First-principles data

* AgNCO (space group Cmcm), +1.6% biaxial strain in the (010) plane: MACE-MPA-0+D3(BJ) (machine-learned potential) mean atomic volume 15.8 A^3/atom
* Tl₂SrPbBr₆ (space group R3): SevenNet-l3i5 (machine-learned potential) mean atomic volume 40.6 A^3/atom
* ScCuZnAl (space group F-43m): PET-OMAD-S (machine-learned potential) mean atomic volume 15.0 A^3/atom
* Bi₄SeTe₅ (space group C2/m): HSE06 mean atomic volume 35.9 A^3/atom
* TaPt (space group Pmma): PBEsol mean atomic volume 15.9 A^3/atom
* W₄Mo (space group P1̄): HSE06 mean atomic volume 15.7 A^3/atom
* InPO₄ (space group I4̄): HSE06 mean atomic volume 18.1 A^3/atom [experimental value: InPO4 (Cmcm): volume = 11.75 Å³/atom (diffraction)]
* RbBiS₂ (space group R3m): PET-OMat-S (machine-learned potential) mean atomic volume 29.5 A^3/atom
* CaNiIn2 (space group Cmcm): r²SCAN mean atomic volume 21.3 A^3/atom
* Pt₂CuLi (space group Fm3̄m): r²SCAN+D3(BJ)-ATM mean atomic volume 12.9 A^3/atom
* CdS (space group P42/mnm): r²SCAN mean atomic volume 26.7 A^3/atom [experimental value: CdS (F-43m): volume = 24.81 Å³/atom (diffraction)]
* Hf₃TiO₈ (space group P4̄3m): LDA mean atomic volume 10.3 A^3/atom